ilmenite-type NbLiO3, under biaxial strain of -1% in the (11-20) plane | M06-SX | calculated Eg (direct): 6.189 eV [measured: unstrained NbLiO3 (R3c): smallest direct gap 4.12 eV (optical absorption)]
AlSb, under biaxial strain of +0.75% in the (110) plane | HSE06 hybrid DFT | calculated Eg (direct): 2.087 eV [measured: unstrained AlSb (F-43m): smallest direct gap 2.2 eV (Gamma-point gap)]
GaPOS3 (space group P1), +2.4% uniaxial strain along [001], other dimensions held | r2SCAN+rVV10 | calculated Eg (direct): 3.378 eV
PbO2 (space group C2/m, monoclinic), at 6 GPa | HSE06 hybrid DFT | calculated Eg (direct): 0.531 eV
NaBC (space group P63/mmc, hexagonal) | LAK | calculated Eg (direct): 1.722 eV
Na2CdCl4 (space group Cmmm) | GW (G₀W₀@HSE06) | calculated Eg (direct): 6.943 eV
Heusler Fe2TiGe | MS-PBEl | calculated Eg (direct): 0.824 eV
Zn2Hg3Te5 (space group Imm2, orthorhombic) | HSE06 hybrid DFT | calculated Eg (direct): 0.691 eV
ZnGaAlSe3Te (space group P1) | DFT (PBEsol) | calculated Eg (direct): 1.571 eV
B3 BeS, -1.5% equibiaxial strain in (111), other strain components zero | QSGW | calculated Eg (direct): 7.743 eV
Al2ScGaN4 (space group Cm, monoclinic) | HSE06 hybrid DFT | calculated Eg (direct): 3.414 eV
zinc-blende BeO | DD-RSH-CAM | calculated Eg (direct): 11.63 eV [measured: BeO (P63mc): band gap 10.5 eV (300 K, average over anisotropy)]
TlAlPAs (space group Cc) | r2SCAN meta-GGA | calculated Eg (direct): 0.807 eV
Cd3Mg2S5 (space group R3m, rhombohedral), +1.5% equibiaxial strain in (0001), other strain components zero | MS1 | calculated Eg (direct): 2.120 eV
Al2BaSe4 (space group Ama2, orthorhombic) | r2SCAN+D4 | calculated Eg (direct): 3.192 eV
Fr5CuO2Po (space group P4/mmm), +1.5% uniaxial strain along [110] | r2SCAN meta-GGA | calculated Eg (direct): 0.397 eV
LuZnPO (space group R-3m), -2.4% uniaxial strain along [1-100], other dimensions held | HSE06 hybrid DFT | calculated Eg (direct): 1.690 eV
ScB3N4 (space group P-4m2, tetragonal) | r2SCAN meta-GGA | calculated Eg (direct): 1.423 eV
As2ZrO5 (space group Cmc21, orthorhombic) | r2SCAN meta-GGA | calculated Eg (direct): 3.060 eV
SnCu2BeSe4 (space group I-42m, tetragonal), same cell size and shape as BeCu2SnS4 | HSE06 hybrid DFT | calculated Eg (direct): 0.964 eV
Ge2Y2S5 (space group P-3m1) | DD-r2SCANH | calculated Eg (direct): 1.506 eV
ZrSiO4 (space group P4/nbm) | HSE06 hybrid DFT | calculated Eg (direct): 5.197 eV
Al3GaAsSb3 (space group R3m, rhombohedral), uniaxial ε_[1-100] = +3%, ε⊥ = 0 | HSE06 hybrid DFT | calculated Eg (direct): 0.634 eV
B3PAsSb (space group P3m1, trigonal), uniaxial strain ε = +0.8% along [0001] | TASK | calculated Eg (direct): 1.873 eV